Crystal  Space group  System  Theory  Remark  Result  lab value
Cu3Sn  P63/mmc  In substituting for Sn, 1 in 6  r²SCAN+SOC  doubtful: it includes the strain energy of another functional's geometry  substitutional energy -0.14 eV  -
SiO2  P1  neutral Li interstitial, 24-atom cell  DFT (PBE)  -  maximum host-atom displacement 0.160 angstrom  -
WSSe  P-3m1  sheet, 2 layers  DFT (r2SCAN)  -  ionization potential (IP) 5.80 eV  -
TaNbAl6  C2/m  Hg substituting for Al (next to 8 Al, 1 Nb and 3 Ta), 1 in 18  revPBE  -  DOS within ~0.4 eV of EF 0.218 states/eV per atom  -
ordered MnGa0.5Al0.5(110)  Pmmm, no. 47  13.0 Å film  DFT (r2SCAN)  -  magnetic moment 1.50 μB/atom  -
ordered Sn0.125Ge0.875  P3m1, no. 156  neutral Ge-site vacancy (V_Ge) (site 1 of 7), 32-atom cell, Sn-rich  PET-MAD-S 1.6 (machine-learned potential)  -  E_f 2.60 eV  -
half-Heusler NiMnSb  -  -  DFT (LDA)  -  DOS within ~0.2 eV of EF 0.252 states/eV per atom; Fermi velocity averaged over the Fermi surface 7.809 10⁵ m/s; largest on-site spin moment 3.731 μ_B  ordered moment = 3.79 μB (for Mn, at 15 K, by polarised neutron scattering)
ordered SrZr0.5Ti0.5O3(100)  I4/m, no. 87  5.6 Å film  DFT (r2SCAN)  -  ionization potential (IP) 5.65 eV  -
cubic perovskite CaSnO3  -  -  SevenNet-0 (machine-learned potential)  -  K0 151 GPa  CaSnO3 (Pnma): bulk modulus = 163 GPa
spinel CdGa2O4  Fd-3m  neutral O vacancy, 28-atom cell, from the pure elements  DFT (PBEsol)  -  E_f 3.90 eV  -
TiTaNbC3  I4mm  -  DFT (r2SCAN)  -  DOS within ~0.4 eV of EF 0.312 states/eV per atom  -
ordered Hf0.5Ti0.5O2(100)  Pmn21, no. 31  3.9 Å film  DFT (PBE)  -  ionization potential (IP) 7.64 eV  -
rutile GeO2(110)  -  9.5 Å film  DFT (r2SCAN)  -  EA 6.35 eV  -
ordered Mg0.5Zn0.5Te(11-20)  P3m1, no. 156  8.8 Å film  DFT (PBEsol)  -  EA 3.38 eV  -
Fe2CoCu  Pmmm, no. 47  -  DFT (PBE)  without LO-TO splitting  maximum zone-center phonon frequency (no LO-TO splitting) 271 cm-1  -
SrAl4  I4/mmm, no. 139  -  DFT (PBE)  doubtful: it includes the strain energy of another functional's geometry  ΔHf -0.27 eV atom⁻¹  -